- GaSiCN (P3m1): HSE06 (remark: doubtful: it includes the strain energy of another functional's geometry) formation energy -0.5 eV/atom
- Ti2CaSrN4 (P4mm): r2SCAN lowest optical phonon at the zone centre (negative if imaginary) 118.5 cm⁻¹, mean lattice thermal conductivity at 300 K 5.661 W/(m K), lattice thermal conductivity across the c axis at 300 K 6.297 W/(m K), lattice thermal conductivity along the c axis at 300 K 4.388 W/(m K), mean lattice thermal conductivity at 300 K with a single isotope of each element 5.697 W/(m K)
- AgAu5 (P4/mmm): PBEsol volume 17 Å³/atom
- InSc2Mg (P4/mmm): PBEsol (remark: without LO-TO splitting) highest zone-center phonon frequency 268 cm-1
- InTaO4 (Pnc2): PET-MAD-S 1.6 (machine-learned potential) mean lattice thermal conductivity at 300 K 11.04 W/(m K), mean lattice thermal conductivity at 300 K with a single isotope of each element 11.04 W/(m K)
- Co6VMnSi4 (C2/m): PBEsol+DMFT largest lasting moment of a d shell in the paramagnet 3.246 μB, largest instantaneous moment of a d shell 3.455 μB
- CS14 (R-3m): vdW-DF-cx lowest optical phonon at the zone centre (negative if imaginary) 42.87 cm⁻¹
- CdFr2H4 (I4/mmm), on the lattice of Fr2MgH4: PBEsol lowest optical phonon at the zone centre (negative if imaginary) 48.74 cm⁻¹, mean electronic relative permittivity 5.432, long-wavelength refractive index (mean over directions) 2.331, birefringence (extraordinary less ordinary index) -0.234
- TaCu3S3Te (R3m), +1.12% shear strain between [0001] and [1-100]: r2SCAN (remark: without LO-TO splitting) highest zone-center phonon frequency 417 cm-1
- ZnNa2GeTe4 (I-4): r2SCAN formation energy -0.6 eV/atom
- NiAs-type TiSe (P63/mmc), +2% biaxial strain in the (11-20) plane: PBEsol volume 17 Å³/atom; vs observed: unstrained TiSe (P63/mmc): volume = 17.06 Å³/atom (diffraction)
- Cd4BeS2Se3 (R3m): r2SCAN lowest optical phonon at the zone centre (negative if imaginary) 23.71 cm⁻¹